First-principles data

formula  space group  case  method  remark  result  observed
BaCuZn2Ga  Imm2  -  HSE06  doubtful: it includes the strain energy of another functional's geometry  energy of formation -0.20 eV/atom  -
HfTi3C4  Pm-3m  -  LDA  -  density of states within about 0.2 eV of the Fermi level 0.143 states/eV per atom  -
MoGeAs  P3212  -  MACE-MPA-0 (machine-learned potential)  -  volume 15.5 Å³/atom  -
InGaNSb  P21/m  -  PBEsol  -  volume 18.9 Å³/atom  -
HfSSe  P3m1  at 2 GPa  r2SCAN+D3(BJ)  without LO-TO splitting  top optical phonon 332 cm-1  -
LaInS2  R-3m  -  HSE06  -  computed band gap 2.18 eV  -
NbAgCu4  F-43m  -  SevenNet-0 (machine-learned potential)  -  energy of formation 0.07 eV/atom  -
TaNbMo8  P-1  -  PET-MAD-S 1.6 (machine-learned potential)  -  shear modulus (Hill average) 92.87 GPa; Young's modulus (Hill average) 237.2 GPa; highest zone-centre vibration of the computed cell 226.3 cm⁻¹; energy of mixing from TaMo4 and NbMo4 in the I4/m structure -1.041 meV/atom; Poisson's ratio (Hill average) 0.277; longitudinal speed of sound in a polycrystal 5.305 km/s  -
ZnCuSi  F-43m  on the lattice of AuCuSi  HSE06  -  computed band gap 0.00 eV  -
Ni2In3  P-3m1  +1.6% uniaxial strain along [11-20], other dimensions held  MACE-MPA-0 (machine-learned potential)  -  lowest optical phonon at the zone centre (negative if imaginary) 90.70 cm⁻¹  -
SrAg2Cu  R3m  -  r2SCAN  -  computed band gap 0.00 eV  -
Na2SrBiF  P4/mmm  -  PBEsol  -  elastic constant C33 71.07 GPa; elastic constant C44 22.26 GPa; Poisson's ratio (Hill average) 0.201; longitudinal speed of sound in a polycrystal 3.674 km/s; transverse speed of sound in a polycrystal 2.248 km/s; elastic Debye temperature 256.7 K  -
Eu2Bi3  Immm  -  PBEsol  -  density 9.707 g/cm³; mean distance to the nearest neighbour 3.265 Å; lattice constant a 4.439 Å; lattice constant b 7.990 Å; lattice constant c 8.979 Å; mean distance from the Eu site to its 8 nearest neighbours 3.391 Å  -
Li2ZrGeN2O2  Pmm2  -  r2SCAN+D3(BJ)  -  highest zone-centre vibration of the computed cell 712.4 cm⁻¹  -
Nb2TiMo  F-43m  -  PBEsol  -  elastic constant C44 23.80 GPa; Poisson's ratio (Hill average) 0.412; longitudinal speed of sound in a polycrystal 5.278 km/s; transverse speed of sound in a polycrystal 2.046 km/s; elastic Debye temperature 271.8 K  Nb2TiMo (alloy, Im-3m): Debye temperature = 322 K (calorimetric, T^3 term of low-temperature heat capacity)
Sb2Se2Te  R3m  -2.4% uniaxial strain along [1-100]  r2SCAN+D3(BJ)  -  volume 28.6 Å³/atom  unstrained Sb2Se2Te (R3m): volume = 28.79 Å³/atom (diffraction)
Ge3Si11  R3m  +2.4% uniaxial strain along [1-100], other dimensions held  r2SCAN  -  computed smallest direct gap 1.252 eV  -
BaSrZnTeO6  Cm  -  PBEsol  doubtful: two programs disagree under PBEsol  hole mass (harmonic mean over directions) 1.434 m_e  -
barium aluminate  Ama2  -  r2SCAN  -  mean electronic relative permittivity 2.869; long-wavelength refractive index (mean over directions) 1.694  BaAl2O4 (P63): refractive index = 1.683 (at 589 nm)
WF3  C2/m  +0.8% biaxial strain in the (001) plane  rVV10  without LO-TO splitting  top optical phonon 561 cm-1  -
ScGaAlN3  Imm2  -  B1WC  -  computed band gap 2.83 eV  -
IrAgCuAl  F-43m  -  LDA  without LO-TO splitting  top optical phonon 291 cm-1  -
Zr2CoNi  P21/m  at 12 GPa  HSE06  -  computed band gap 0.00 eV  -
BaSrSbI  R3m  -  r2SCAN+SOC  -  hole mass (harmonic mean over directions) 0.601 m_e  -
Zr3In  P63/mmc  -  PET-OMAD-S (machine-learned potential)  -  shear modulus (Hill average) 41.72 GPa; Young's modulus (Hill average) 109.8 GPa; elastic constant C11 154.2 GPa; elastic constant C12 79.07 GPa; elastic constant C13 63.36 GPa; elastic constant C33 174.0 GPa  -
Pd5Sn  C2/m  -  optB86b-vdW  doubtful: it includes the strain energy of another functional's geometry  energy of formation -0.36 eV/atom  -
NbPd2Al  P4/mmm  at 8 GPa  HISS  -  lowest optical phonon at the zone centre (negative if imaginary) 127.0 cm⁻¹  -
ε-iron monosilicide  P213  +2% biaxial strain in the (001) plane  HSE12  doubtful: the k-points may have missed a band edge, or a crossing of bands  computed smallest direct gap 2.001 eV  unstrained FeSi (cubic FeSi (B20), P213): smallest direct gap = 0.07 eV (single crystal, 7 K, spectroscopic ellipsometry)
Cs2CaCd2S4  C2/m  -1.2% uniaxial strain along [100]  PBEsol  -  computed smallest direct gap 1.950 eV  -
LaLu2NO2  P-3m1  -  PBEsol  -  resistivity times mean free path, ρλ (in the basal plane) 21.18 10⁻¹⁶ Ω m²; resistivity times mean free path, ρλ (along c) 32.81 10⁻¹⁶ Ω m²; Poisson's ratio (Hill average) 0.207; longitudinal speed of sound in a polycrystal 5.431 km/s; transverse speed of sound in a polycrystal 3.302 km/s; elastic Debye temperature 451.6 K  -
L21 TiCo2Ge  -  +2% biaxial strain in the (110) plane, other dimensions held  PET-OMat-S (machine-learned potential)  -  lowest optical phonon at the zone centre (negative if imaginary) 179.6 cm⁻¹  -
MgPt2In  P4/mmm  -  N12-SX  -  volume 16.4 Å³/atom  -